DFT results

r²SCAN-L predicts that hcp yttrium has a DOS near EF (about ±0.4 eV) of 1.722 states/eV per atom.
AM05 gives monoclinic LiSrSbTe3 [P21/m] a computed band gap of 0.88 eV.
TM predicts that AuCd-type PtMo (remark: doubtful: it includes the strain energy of another functional's geometry) has a formation enthalpy of -0.33 eV per atom.
hybrid DFT (HSE06) predicts that delafossite silver indium oxide has a mean atomic volume of 14.9 Å^3/atom. Experiment gives AgInO2 (R-3m) a volume of 14.63 Å³/atom (diffraction).
rev-vdW-DF2 gives rhombohedral MoNbS4 [R3m] (superlattice with a 2 + 2 repeat) a DOS near EF (about ±0.4 eV) of 0.370 states/eV per atom.
hybrid DFT (HSE06) gives rhombohedral silver indium selenide (AgInSe2) [R-3m] a mean atomic volume of 22.7 Å^3/atom. In experiments on AgInSe2 (I-42d), the volume is 27.27 Å³/atom (diffraction).
DFT (PBEsol) gives orthorhombic Pt2Ta [Cmcm] a mean atomic volume of 15.8 Å^3/atom. Experiment gives it a volume of 15.90 Å³/atom (diffraction).
DFT (r2SCAN) predicts that cubic PtCo4W [F-43m] has a formation enthalpy of 0.00 eV per atom.
SevenNet-0 (machine-learned potential) predicts that tetragonal LiEuTeH [P4/nmm] has a C44 of 22.66 GPa, a maximum zone-centre vibrational frequency of the computational cell of 800.8 1/cm, a ν (Hill average) of 0.299, an aggregate compressional wave velocity VP of 3.196 km s⁻¹, a speed of sound (shear waves, polycrystal) of 1.711 km s⁻¹ and a Debye temperature (elastic) of 208.0 K.
DFT (PBEsol) gives rhombohedral IrRuGaTi [R-3m] (superlattice with a 2 + 2 repeat) a hole eff. mass (directional harmonic avg.) of 0.325 m0, a polycrystalline shear modulus in the Voigt-Reuss-Hill approximation of 120.7 GPa, a Young's modulus (Voigt–Reuss–Hill average) of 310.6 GPa, a ν (Hill average) of 0.287, an aggregate compressional wave velocity VP of 5.739 km s⁻¹ and a speed of sound (shear waves, polycrystal) of 3.135 km s⁻¹.
DFT (r2SCAN) gives trigonal ordered Zr1.5Ti1.5Sn [P-3m1] (superlattice with a 2 + 2 repeat) a reflectivity at 589 nm of 53.41 %, an index of refraction n for 589 nm light of 2.962, a k at 589 nm of 3.120, an index of refraction n for 193 nm light of 1.635 and a k at 193 nm of 2.504.
DFT (PBEsol) predicts that monoclinic ZnAlY6Mg4 [P2/c] (superlattice with a 2 + 2 repeat) has a DOS near EF (about ±0.4 eV) of 0.922 states/eV per atom.
hybrid DFT (HSE06) gives a two-dimensional crystal of ordered GeSe0.5Te0.5 (2L, θ = 180°, Se aligned over a subsurface Ge atom) (remark: doubtful: the run may have ended in a false, metastable or unconverged electronic or spin state) a work function of 3.14 eV.
DFT (r2SCAN) predicts that trigonal BiIn4Au4Sb [P-3m1] (superlattice with a 2 + 2 repeat) has a formation enthalpy of -0.14 eV per atom.
DFT (PBEsol) gives monoclinic Pb2Pd2SeS [Pc] (superlattice with a 2 + 2 repeat) a mean atomic volume of 20.9 Å^3/atom.
r²SCAN+rVV10 gives tetragonal PtCeSi [I41md] (remark: doubtful: it includes the strain energy of another functional's geometry) a formation enthalpy of -1.17 eV per atom.
DFT (r2SCAN) predicts that tetragonal Al4In2YGd [P4/mmm] (superlattice with a 2 + 2 repeat) has a net spin moment of 0.88 μB per atom.
DFT (PBEsol) predicts that rhombohedral GaInCu2O4 [R-3m] (superlattice with a 2 + 2 repeat) (remark: doubtful) has a hole eff. mass (directional harmonic avg.) of 2.683 m0.
DFT (r2SCAN) gives Ti2CdAu [P4mm] (1 + 1 superlattice) a formation enthalpy of -0.26 eV per atom.
SevenNet-0 (machine-learned potential) gives rhombohedral Sn2Pb3Sr3O2 [R-3m] (superlattice with a 2 + 2 repeat) a formation enthalpy of -0.99 eV per atom.
EAM (force field) gives Fe3CoPdPt [P2/m] (2 + 2 superlattice) a mean atomic volume of 12.4 Å^3/atom.
TM gives orthorhombic PtNiNb2 [Pmm2] (superlattice with a 1 + 1 repeat) a mean atomic volume of 15.1 Å^3/atom.
DFT-LDA predicts that cubic Al2Ir [Fm-3m] has a mean atomic volume of 16.3 Å^3/atom.
EAM (force field) gives tetragonal Cu2MoTaTi2 [P4mm] (superlattice with a 1 + 1 repeat) a polycrystalline shear modulus in the Voigt-Reuss-Hill approximation of 51.79 GPa, a Young's modulus (Voigt–Reuss–Hill average) of 136.5 GPa, a maximum zone-centre vibrational frequency of the computational cell of 248.5 1/cm, a ν (Hill average) of 0.318, an aggregate compressional wave velocity VP of 4.678 km s⁻¹ and a speed of sound (shear waves, polycrystal) of 2.419 km s⁻¹.
SCAN predicts that cubic InNi4Y [F-43m] has a DOS near EF (about ±0.4 eV) of 0.746 states/eV per atom.
DFT (r2SCAN) gives monoclinic Ni6VTa [P21/m] (superlattice with a 2 + 2 repeat) a DOS near EF (about ±0.4 eV) of 0.717 states/eV per atom.
MS-PBEl gives WC-type ruthenium monoboride a mean atomic volume of 10.0 Å^3/atom.
HISS gives rhombohedral TmCsO2 [R-3m] a DOS near EF (about ±0.4 eV) of 0.647 states/eV per atom, a DOS spin polarization near EF of -100 % and a maximum spin magnetic moment on a single atom of 1.937 μ_B.
PET-OMat-S (machine-learned potential) gives tetragonal AlCoSi [P4/nmm] a mean atomic volume of 13.4 Å^3/atom.
PBEsol+DMFT predicts that orthorhombic Ga2AuFe [Pmma] has a computed band gap of 0.00 eV.
TM gives orthorhombic Mo2Re2TaTi [Imm2] (superlattice with a 1 + 1 repeat) a DOS near EF (about ±0.4 eV) of 1.048 states/eV per atom.
hybrid DFT (HSE06) gives orthorhombic ordered NbSe0.5S0.5 [Pmm2] (superlattice with a 1 + 1 repeat) a computed band gap of 0.00 eV.